MoIrZn (space group P4mm) / r2SCAN+SOC / density of states within about 0.2 eV of the Fermi level: 0.383 states/eV per atom
Co2 N1 Ni1 Zn1 (space group P4/mmm) / PBEsol+DMFT / largest lasting moment of a d shell in the paramagnet: 0.706 μB / largest instantaneous moment of a d shell: 1.521 μB / mass enhancement of the quasiparticles: 2.500
Na4KI5 (space group Immm) / PET-OMat-S (machine-learned potential) / shear modulus (Hill average): 7.46 GPa / Young's modulus (Hill average): 18.91 GPa / Poisson's ratio (Hill average): 0.267 / longitudinal speed of sound in a polycrystal: 2.620 km/s / transverse speed of sound in a polycrystal: 1.478 km/s / elastic Debye temperature: 146.6 K
Hf1 Lu3 Pd4 (space group Cm) / r²SCAN / mean distance from Lu to its 7 nearest neighbours: 2.895 Å / mean distance from Hf to its 7 nearest neighbours: 2.855 Å
B1 Br1 Cd2 Cl1 K1 O3 (space group R3), lattice fixed to that of RbCd2BO3BrCl / HSE / calculated smallest direct gap: 4.670 eV
As1 Ga3 N2 (space group P3m1), +1% (10-10) biaxial strain / GGA-PBEsol / calculated band gap: 0.00 eV
Pt1 Rh2 Zn3 Zr3 (space group P-62m) / TM / volume: 16.7 Å³ per atom
F6 K1 La1 Sn1 (space group P3) / HSE / calculated band gap: 5.37 eV
Ge1 Ni1 (space group Pmmn), lattice fixed to that of NiSi / r²SCAN / lowest optical phonon at the zone centre (negative if imaginary): 147.0 cm⁻¹
Al2 As1 In4 P5 (space group P3m1) / PET-MAD-S 1.6 (machine-learned potential) / lowest optical phonon at the zone centre (negative if imaginary): 35.41 cm⁻¹
MgTa2C (space group R-3m) / r²SCAN / volume: 15.7 Å³ per atom
Ag1 Cu8 (space group I4/mmm), +0.8% (001) biaxial strain / PET-OMAD-S (machine-learned potential) / energy relative to the unstrained cell: 0.373 meV/atom / mean in-plane stress, positive in tension: 0.611 GPa
ZnTlAlS3Te (space group P1) / HSE / volume: 25.6 Å³ per atom
Fe4 Sc1 Ti1 (space group F-43m) / r²SCAN (remark: doubtful) / lattice constant a: 6.948 Å / density: 6.262 g/cm³ / mean distance to the nearest neighbour: 2.597 Å
RbInO2 (space group R-3m) / GGA-PBEsol / volume: 15.4 Å³ per atom
Ge2 La1 Ti1 Zn1 (space group I-4m2) / GGA-PBEsol / magnetic moment: 0.05 μB per atom
CaZn3SeTeS2 (space group Pmm2) / GLLB-SC / calculated smallest direct gap: 2.145 eV
Bi5 O12 Sb1 W1 (space group P1) / GGA-PBEsol / hole mass (harmonic mean over directions): 1.015 m_e / shear modulus (Hill average): 28.95 GPa / Young's modulus (Hill average): 77.38 GPa / highest zone-centre vibration of the computed cell: 800.8 cm⁻¹ / energy of mixing from Bi6WO12 and Sb6WO12 in the R-3 structure: -2.553 meV/atom / Poisson's ratio (Hill average): 0.337
Ca2 Cd3 O6 Zn1 (space group C2) / GGA-PBEsol / mean distance from the Ca site to its 4 nearest neighbours: 2.211 Å
Ag2 Ga2 Mg2 S3 Se3 (space group P1) / r²SCAN / formation energy: -0.89 eV per atom
BaGeP2S8 (space group C2/m) / r²SCAN / lowest optical phonon at the zone centre (negative if imaginary): -42.71 cm⁻¹
NiAs-type AlAs, -2.4% (0001) biaxial strain / r2SCAN-L / volume: 17.6 Å³ per atom; vs lab value: unstrained AlAs (F-43m): volume = 22.67 Å³/atom (diffraction)
P3 Y2 Zr1 (space group I4/mmm) / PET-OMAD-S (machine-learned potential) (remark: without LO-TO splitting) / highest zone-center phonon: 337 cm⁻¹
Ga2 Te5 (space group I4/m), uniaxial [001] strain of +2.4% / r²SCAN / lowest optical phonon at the zone centre (negative if imaginary): 64.91 cm⁻¹ / mean electronic relative permittivity: 12.03 / long-wavelength refractive index (mean over directions): 3.468